Within r2SCAN+rVV10, Tm5OsTe4 (space group C2/m) (remark: 4f moments left out) is found to have a magnetic moment of 0.0 μB/atom. Within r2SCAN, tetragonal Fe1 Ir1 (space group I4₁/amd) is found to have a magnetic moment of 0.0 μB/atom. Within r2SCAN, orthorhombic Ba3 Hf1 O5 (space group Immm) is found to have a magnetic moment of 0.0 μB/atom. triclinic Al1 La2 N5 W1 (space group P1) was studied in r2SCAN, where its magnetic moment equals 0.0 μB/atom. Within r2SCAN, orthorhombic Ca3 Se5 Si1 (space group Pmn2₁) is found to have a magnetic moment of 0.0 μB/atom. trigonal Ba1 Co1 O2 (space group P3₁21) was studied in r2SCAN+U, where its magnetic moment equals 0.0 μB/atom. Within r2SCAN+rVV10, orthorhombic Nb2 Te5 (space group Cmcm) (remark: the magnetic order is undecided) is found to have a magnetic moment of 0.0 μB/atom. rhombohedral Ba2 Cu6 Ga11 (space group R3̄m) was studied in r2SCAN, where its magnetic moment equals 0.0 μB/atom. rhombohedral Cs1 K4 P2 Rb1 (space group R3̄m) was studied in LAK, where its magnetic moment equals 0.0 μB/atom. Within r2SCAN, tetragonal Hf4 Mn1 Sb2 (space group I4/mcm) is found to have a magnetic moment of 0.0 μB/atom. orthorhombic Au1 Cu1 Ni1 Se1 (space group Cmmm) was studied in r2SCAN+rVV10, where its magnetic moment equals 0.0 μB/atom. CO2 (space group P42/mnm) was studied in r2SCAN+rVV10, where its magnetic moment equals 0.0 μB/atom. Within r2SCAN, tetragonal Ba3 O6 Zr2 (space group I4/mmm) is found to have a magnetic moment of 0.0 μB/atom. Within r2SCAN, cubic Ga1 Nb1 V2 (space group Fm3̄m) is found to have a magnetic moment of 0.0 μB/atom. Within r2SCAN+rVV10, BaYCuO3 (space group Pnma) is found to have a magnetic moment of 0.0 μB/atom. Within r2SCAN+rVV10, trigonal Bi1 Mo1 S3 (space group P3) is found to have a magnetic moment of 0.0 μB/atom. orthorhombic Ni8 Si2 V1 (space group Immm) was studied in r2SCAN, where its magnetic moment equals 0.0 μB/atom. Within r2SCAN+rVV10, orthorhombic Ca1 Ge1 Hg1 (space group Pnma) is found to have a magnetic moment of 0.0 μB/atom. Within r2SCAN, monoclinic Al3 Fe2 Pd1 (space group C2/m) is found to have a magnetic moment of 0.0 μB/atom. Within r2SCAN, BaMo2O6 (space group R3m) is found to have a magnetic moment of 0.2 μB/atom. Within r2SCAN, tetragonal Cu1 Fe1 (space group P4/mmm) is found to have a magnetic moment of 1.4 μB/atom. As measured, Cu1 Fe1 (alloy, Fm-3m) has a saturation moment per atom of 1.162 μB (0 K, saturation magnetization). Within r2SCAN, triclinic Ba1 Co4 N2 (space group P1̄) (remark: the magnetic order is undecided) is found to have a magnetic moment of 1.0 μB/atom. Within r2SCAN, tetragonal Al3 Fe4 (space group I4/mmm) is found to have a magnetic moment of 0.0 μB/atom. rhombohedral Al1 Sb1 Se1 Zn1 (space group R3m) was studied in r2SCAN+rVV10, where its magnetic moment equals 0.0 μB/atom. monoclinic Co3 O5 Zr1 (space group P2₁/c) was studied in r2SCAN+U+rVV10, where its magnetic moment equals 0.0 μB/atom. Within r2SCAN, monoclinic Al1 Nb1 O6 Pt1 (space group P2₁) is found to have a magnetic moment of 0.0 μB/atom. rhombohedral Al2 Co2 Cu1 Ni1 Zr2 (space group R3m) was studied in PBEsol (remark: the magnetic order is undecided), where its magnetic moment equals 0.1 μB/atom. Within r2SCAN, monoclinic Ca1 In2 O2 (space group Cm) is found to have a magnetic moment of 0.0 μB/atom. rhombohedral Al5 Mo3 Ti2 (space group R3̄m) was studied in r2SCAN, where its magnetic moment equals 0.3 μB/atom. Within r2SCAN, orthorhombic Ge1 Mg3 O5 (space group Pmma) is found to have a magnetic moment of 0.0 μB/atom. LaCu3Sb2 (space group P-3m1) was studied in r2SCAN+rVV10, where its magnetic moment equals 0.0 μB/atom. Within r2SCAN+rVV10, Ni3GeS5 (space group P63mc) is found to have a magnetic moment of 0.0 μB/atom.